DFT results

We ran HSE06 on Hg2Cd3Te5 [R3m] and found that its lattice constant a is 4.643 Å, its lattice constant c is 56.80 Å, its density is 6.467 g/cm³, its mean distance to the nearest neighbour is 2.841 Å, its shortest distance from Cd to its first shell of neighbours is 2.840 Å and its longest distance from Cd to its first shell of neighbours is 2.848 Å.
We ran PBEsol on HfPd₆Al [No. 65] (Cmmm order) and found that its volume is 14.9 Å³ per atom.
When Li₂MgBr₄ [No. 65] (+1.6% uniaxial strain along [010]) is calculated with GLLB-SC, the calculated smallest direct gap is 7.948 eV.
We ran r²SCAN on MgGa₂S₂Se₂ [No. 1] and found that its formation energy is -1.01 eV per atom.
Experimentally, unstrained V (Im-3m) has a volume of 13.94 Å³/atom (diffraction). When vanadium metal [No. 229] (+2% biaxial strain in the (111) plane) is calculated with HSE06, the volume is 12.7 Å³ per atom.
Measurements on unstrained ZnS (hexagonal, P63mc) find a density of 4.09 g/cm³. When zinc(II) sulfide [No. 156] (-0.8% biaxial strain in the (11-20) plane) is calculated with r²SCAN, the lattice constant a is 3.793 Å, the lattice constant c is 30.87 Å, the density is 4.178 g/cm³, the mean distance to the nearest neighbour is 2.322 Å, the shortest distance from S to its first shell of neighbours is 2.320 Å and the longest distance from S to its first shell of neighbours is 2.330 Å.
When BaSr₂Mg₃O₆ [No. 5] (+4.5% shear strain between [100] and [010]) is calculated with HSE06, the mean electron effective mass is 0.41 electron masses.
We ran r²SCAN on Y₂TiIr₃ [No. 123] and found that its volume is 18.2 Å³ per atom.
When V2ReS6 [Cm] (+1.5% uniaxial strain along [010], other dimensions held) is calculated with HSEsol+SOC, the density of states within about 0.2 eV of the Fermi level is 0.299 states/eV per atom.
When Mo2Co5Ir [Amm2] is calculated with rev-vdW-DF2 (remark: doubtful: it includes the strain energy of another functional's geometry), the formation energy is -0.13 eV per atom.
We ran SCAN on WMo3 [P2/m] (+1.5% uniaxial strain along [001]) and found that its density of states within about 0.2 eV of the Fermi level is 0.520 states/eV per atom and its mean Fermi velocity is 7.847 10⁵ m/s.
When Ba₄SiGe₃N₈ [No. 81] is calculated with PBEsol, the hole mass (harmonic mean over directions) is 1.119 m_e.
When Hf3TaBi2As2 [P3m1] (on the lattice of Hf3ZrBi2As2) is calculated with PBEsol, the elastic constant C33 is 159.1 GPa, the elastic constant C44 is 93.03 GPa, the Poisson's ratio (Hill average) is 0.289, the longitudinal speed of sound in a polycrystal is 3.796 km/s, the transverse speed of sound in a polycrystal is 2.068 km/s and the elastic Debye temperature is 245.1 K.
When La₆Sn₃O₂ [No. 139] (+2.4% biaxial strain in the (001) plane) is calculated with MACE-MPA-0 (machine-learned potential), the energy relative to the unstrained cell is 9.798 meV/atom and the mean in-plane stress, positive in tension is 2.167 GPa.
We ran rev-vdW-DF2 on SnMoTe4 [Cm] and found that its formation energy is -0.04 eV per atom.
When MgVCo₄Ga₂ [No. 123] is calculated with MACE-MPA-0 (machine-learned potential), the formation energy is -0.25 eV per atom.
When magnesium scandium sulfide [No. 166] is calculated with r2SCAN+D3(BJ), the elastic constant C13 is 34.00 GPa, the elastic constant C33 is 35.31 GPa, the elastic constant C44 is 8.48 GPa and the Poisson's ratio (Hill average) is 0.375.
Experiment gives unstrained Ag3CuS2 (jalpaite, I41/amd) an optical gap of 1.05 eV (optical reflectance). When Ag₃CuS₂ [No. 88] (-0.8% biaxial strain in the (001) plane) is calculated with HSE06, the calculated band gap is 1.96 eV.
When MgPb₄S₃Se₂ [No. 139] is calculated with PET-OMAD-S (machine-learned potential), the volume is 25.6 Å³ per atom.
When CsGeO₆I [No. 149] is calculated with PBEsol (remark: doubtful: two programs disagree under PBEsol), the hole mass (harmonic mean over directions) is 2.777 m_e.
Experiment gives SrRuO3 (Pnma) at ambient pressure an ordered moment of 1.4 μB (for Ru, neutron powder diffraction). When monostrontium ruthenate [No. 140] (at 4.5 GPa) is calculated with HSE06, the largest spin moment on one atom is 1.436 μB.
When La₃RhPd₂Ga₃ [No. 189] is calculated with PET-OMAD-S (machine-learned potential), the formation energy is -0.86 eV per atom.
We ran r²SCAN on Ir₈Co [No. 139] and found that its volume is 13.8 Å³ per atom.
When β-Mn2V2O7 [C2/m] (-2.4% biaxial strain in the (001) plane, other dimensions held) is calculated with r²SCAN, the lowest optical phonon at the zone centre (negative if imaginary) is 97.94 cm⁻¹.
Measurements on unstrained UNi5 (F-43m) find a density of 11.3 g/cm³. When AuBe5-type UNi₅ (+3% biaxial strain in the (001) plane) is calculated with r²SCAN, the density is 11.45 g/cm³, the mean distance to the nearest neighbour is 2.471 Å, the shortest distance from U to its first shell of neighbours is 2.728 Å, the longest distance from U to its first shell of neighbours is 2.928 Å and the strain normal to the (001) plane is -3.210 %.
We ran r²SCAN on ordered Zr₀.₅Ti₀.₅Co [No. 225] and found that its volume is 15.0 Å³ per atom.
We ran PBEsol on Mg₂Cd₃Se₄Te [No. 44] and found that its volume is 28.6 Å³ per atom.
When Mn₄CoAl₅ [No. 123] (+1% biaxial strain in the (001) plane) is calculated with SOGGA11, the reflectance at 589 nm is 50.34 %, the refractive index at 589 nm is 2.465, the extinction coefficient at 589 nm is 2.801, the refractive index at 193 nm is 1.901 and the extinction coefficient at 193 nm is 2.728.
When ZrTiMn₂Co₂ [No. 20] is calculated with MACE-MPA-0 (machine-learned potential), the bulk modulus is 126 GPa.
We ran r2SCAN+rVV10 on Cr₃Ni [No. 223] and found that its volume is 10.9 Å³ per atom.
We ran r²SCAN on V3Mn2Al [P4/mmm] and found that its density of states within about 0.2 eV of the Fermi level is 0.810 states/eV per atom.
We ran MS0 on MgZrAu [No. 189] (remark: doubtful: it relaxed to a cell whose proportions differ from the given one's by over 8%) and found that its density of states within about 0.2 eV of the Fermi level is 0.835 states/eV per atom.